Rh2CuPb [Fm-3m] by PET-OMat-S (machine-learned potential) => volume 15.8 Å³ per atom
Ag3SbO4 [R3c] by PBEsol => volume 14.9 Å³ per atom
Cu2CdGeTe4 [I-42m] by PET-OMat-S+D3(BJ) (machine-learned potential) => volume 28.2 Å³ per atom
monoclinic RbKCaSnO4 [P2/m] by MACE-MPA-0+D3(BJ) (machine-learned potential) => volume 15.5 Å³ per atom
zinc-blende GaAs, +3% uniaxial strain along [001] by PBEsol => volume 22.9 Å³ per atom [observed: unstrained GaAs (F-43m): volume = 22.59 Å³/atom (diffraction)]
Na3AlP2 [Ibam] by PBEsol => volume 22.2 Å³ per atom [observed: volume = 22.63 Å³/atom (diffraction)]
monoclinic SbNO [Cc], +1% biaxial strain in the (001) plane by PBEsol => volume 20.4 Å³ per atom
rhombohedral Sc2S3 [R-3] by r²SCAN+rVV10 => volume 21.5 Å³ per atom
Mg2CdZnO4 [P4mm], -1.5% biaxial strain in the (001) plane by BLYP (remark: doubtful: it relaxed to a cell whose proportions differ from the given one's by over 8%) => volume 11.7 Å³ per atom
cubic YPt5 [F-43m] by PBEsol => volume 17.0 Å³ per atom
tetragonal CoPtCu [P4/nmm] by HSE06 => volume 13.2 Å³ per atom
cubic LiInCu4 [F-43m] by PBEsol => volume 13.7 Å³ per atom
Ga3Al2P3Sb2 [Imm2] by LDA => volume 22.8 Å³ per atom
Pd4Ni [Immm] by r²SCAN => volume 14.3 Å³ per atom
orthorhombic WMoRu2 [Pmmm] by LAK => volume 15.2 Å³ per atom
MgHfAg4 [Cmmm], at 1.5 GPa by r²SCAN+SOC => volume 17.7 Å³ per atom